{"compound": "NbGaO4", "space_group": "F-43m", "method": "HSE06", "volume [Å³/atom]": 24.8, "experiment": "NbGaO4 (C2): volume 12.59 Å³/atom (diffraction)"}
{"compound": "SnPt7", "space_group": "Fm-3m", "method": "LAK", "ΔEf [eV/atom]": -0.17}
{"compound": "Al5Ga3As4Sb4", "space_group": "R3m", "method": "PBE0", "theoretical Eg (direct) [eV]": 1.202}
{"compound": "GaNiLu", "space_group": "P-6m2", "method": "AM05", "theoretical band-gap energy [eV]": 0.00}
{"compound": "Sc4Ba3O9", "space_group": "R-3", "system": "biaxially strained by +1.5% in the (11-20) plane", "method": "r2SCAN", "strain component in the direction normal to (11-20) [%]": -0.846}
{"compound": "VTlK2Se4", "space_group": "I-42m", "method": "HSE06", "theoretical band-gap energy [eV]": 2.21}
{"compound": "SrAs2Se4", "space_group": "P1", "method": "MS-PBEl", "reciprocal of the direction-averaged inverse hole effective mass [m0]": 1.011}
{"compound": "ZrSc4O4", "space_group": "I4/m", "method": "PBEsol", "resistivity ρ at 300 K [μΩ-cm]": 34.7}